First-principles data

The (100) surface of PdNiGeSi in Pmn21 (6.9 Å film) was studied in r2SCAN, where its work function equals 4.63 eV.
Within PBE+SOC, a slab cut parallel to the (001) plane of NiHf (roughly 10 angstroms thick) is found to have a work function of 3.62 eV.
A (111)-oriented surface of Cs₂SnI₆ (cesium tin(IV) iodide) in No. 225 (t_film = 20.9 Å) was studied in LDA, where its work function equals 5.81 eV.
Within PBE, a cubic palladium diselenide(001) slab (t_film = 9.3 Å) is found to have a work function of 4.81 eV. Experiment gives PdSe2 (puckered pentagonal layered, Pbca) a work function of 4.88 eV (film, 20 layers, Kelvin probe force microscopy).
Within LDA, a TiWSi₂(010) slab in No. 187 (t_film = 7.4 Å) is found to have a work function of 3.87 eV.
Within LDA, the (11-20) surface of NaFeO2 in R-3m (8.6 Å film) is found to have a work function of 3.43 eV.
The (100) surface of InBi in P4/nmm (7.3 Å film) was studied in PBEsol, where its work function equals 4.03 eV.
a Mo₂WTa(110) slab in No. 225 (t_film = 6.7 Å) was studied in PBEsol, where its work function equals 4.77 eV.
Within PBEsol, a (100)-oriented surface of CaSb₂ (calcium diantimonide) in No. 63 (t_film = 11.4 Å) is found to have a work function of 3.74 eV.
Within PBE, a fcc indium(001) slab (t_film = 21.1 Å) is found to have a work function of 3.73 eV. Measurements on In (I4/mmm) find a work function of 4.2 eV.
Within r2SCAN, a Pd₂ThSi₂(100) slab in No. 139 (t_film = 10.4 Å) is found to have a work function of 4.13 eV.
Within WC, the (010) surface of Nb2AsP in Pc (9.6 Å film) is found to have a work function of 3.83 eV.
a L12 Ni₃Mn(111) slab in No. 221 (t_film = 8.2 Å) was studied in PBE, where its work function equals 4.77 eV.
The (11-20) surface of gamma-MoC in P-6m2 (4.4 Å film) was studied in PBE, where its work function equals 4.21 eV. Measurements on MoC (phase not stated) find a work function of 3.8 eV.
Within HSE06, a sheet of C in R-3m (3 layers) is found to have a work function of 4.37 eV. When C (graphene, P63/mmc) is measured, the work function is 4.6 eV (monolayer).
a NbTiN₂(112̄0) slab in No. 156 (t_film = 4.8 Å) was studied in PBEsol, where its work function equals 3.27 eV.
Within PW91, a TiHfSi₂(100) slab in No. 31 (t_film = 9.2 Å) is found to have a work function of 3.75 eV.
an orthorhombic iron ditelluride(010) slab (t_film = 15.6 Å) was studied in PBE (remark: doubtful), where its work function equals 4.73 eV.
The (001) surface of WTiIr2O8 in Immm (9.8 Å film) was studied in PBEsol+U, where its work function equals 5.22 eV.
a C40 niobium disilicide(0001) slab (t_film = 8.8 Å) was studied in vdW-DF-C09, where its work function equals 3.95 eV. In the lab, NbSi2 (P6222) shows a work function of 4.19 eV (298 K).
Within LDA, a Ga₄ZnNi(100) slab in No. 12 (t_film = 13.3 Å) is found to have a work function of 4.46 eV.
Within PBEsol, a (111)-oriented surface of Pd (palladium) in No. 225 (t_film = 4.5 Å) is found to have a work function of 5.36 eV. As measured, it has a work function of 5.55 eV ((111) face).
A slab cut parallel to the (110) plane of Ga₂RuLi (thickness ~11 Å, Ge replacing the outermost Ga atoms) was studied in PBE, where its work function equals 4.25 eV.
The (11-20) surface of GeSiC in P3m1 (6.6 Å film) was studied in PBEsol, where its work function equals 4.55 eV.